First-principles data

1. hexagonal Sb2Te, +0.8% uniaxial strain along [1-100]: DFT-LDA mean atomic volume 30.3 Å^3/atom
2. CdSnZn2Te4 (I-4): r²SCAN-L (remark: doubtful: it includes the strain energy of another functional's geometry) enthalpy of formation -0.36 eV per atom
3. Bi2AuGa (No. 160), at 1.5 GPa: DFT (r2SCAN) near-Fermi-level density of states (DOS, window half-width ≈ 0.2 eV) 0.491 states/eV per atom, mean magnitude of the group velocity on the Fermi surface 6.321 10⁵ m/s
4. YLiTe2 (No. 123): hybrid DFT (HSE06) calculated band gap 0.49 eV
5. V2NbTa3C6 (No. 156): HISS mean atomic volume 10.2 Å^3/atom
6. Ga3ZnLa (No. 107): hybrid DFT (HSE06) (remark: without LO-TO splitting) highest phonon wavenumber at q = 0 (without LO–TO splitting) 233 cm⁻¹
7. Ir2NbHfCa (No. 119): LDA (VWN) near-Fermi-level density of states (DOS, window half-width ≈ 0.2 eV) 0.573 states/eV per atom
8. La3O2S (No. 164): DFT (r2SCAN) phonon resistivity ρph perpendicular to c at T = 300 K 50.57 μΩ·cm, phonon-limited electrical resistivity ρc at 300 K 29.25 μΩ·cm, λe-ph 0.592, electron mean free path at 300 K 5.005 nm
9. Al2SeS (P3m1), on the lattice of Ga2SeS: r²SCAN+D3(BJ) wavenumber of the lowest-lying optical phonon at the Brillouin zone centre (negative if imaginary) 27.88 cm⁻¹
10. Mg2CuAlSe4 (I-42m): TASK me* 0.23 m0
11. ZnBa2AsSb (No. 11): DFT (r2SCAN) mean atomic volume 35.3 Å^3/atom
12. Al3GaIn2Sb6 (No. 21): DFT (PBEsol) incompressibility 50 GPa
13. La2TeS (No. 166): hybrid DFT (HSE06) calculated band gap 0.00 eV
14. TiIrCu (I4mm): r²SCAN+rVV10 mean atomic volume 13.8 Å^3/atom
15. InGa2P3 (I-4m2), +2.4% biaxial strain in the (001) plane: DFT (r2SCAN) mean atomic volume 22.5 Å^3/atom
16. AlIn3N4 (Pm-3m): DFT (r2SCAN) mean atomic volume 11.7 Å^3/atom
17. K4SSe (No. 123): PET-MAD-S 1.6 (machine-learned potential) mean atomic volume 35.5 Å^3/atom
18. GaZn2Rh6Hf3 (No. 71): DFT-LDA (remark: doubtful: it includes the strain energy of another functional's geometry) enthalpy of formation -0.90 eV per atom
19. Cu2Sn3 (P-3m1): DFT (PBEsol) (remark: without LO-TO splitting) highest phonon wavenumber at q = 0 (without LO–TO splitting) 167 cm⁻¹
20. W2TaN3 (No. 186): MACE-MPA-0 (machine-learned potential) stiffness matrix element C44 36.93 GPa, Poisson's ratio (Voigt–Reuss–Hill average) 0.403, speed of sound (longitudinal, polycrystalline) 4.226 km s⁻¹, transverse elastic wave velocity in the polycrystal 1.703 km s⁻¹, θD from the mean sound velocity 250.9 K
21. Ru4ZrMg (No. 216): MS0 calculated band gap 0.00 eV
22. Al3GaAs3Sb (No. 8): GFN1-xTB (tight binding) (remark: without LO-TO splitting) highest phonon wavenumber at q = 0 (without LO–TO splitting) 360 cm⁻¹
23. AlPO4 (P21), -2.4% biaxial strain in the (001) plane: HISS mean atomic volume 15.4 Å^3/atom; vs lab value: unstrained AlPO4 (P3221): volume 12.88 Å³/atom (298 K, diffraction)
24. RhLiAgNaH6 (No. 156): DFT-LDA hole effective mass mh* harmonically averaged over directions 0.679 m0, shear modulus (VRH average) 13.02 GPa, Hill Young's modulus EH 32.30 GPa, highest Γ-point phonon frequency of the simulation cell 1906 cm⁻¹, Poisson's ratio (Voigt–Reuss–Hill average) 0.241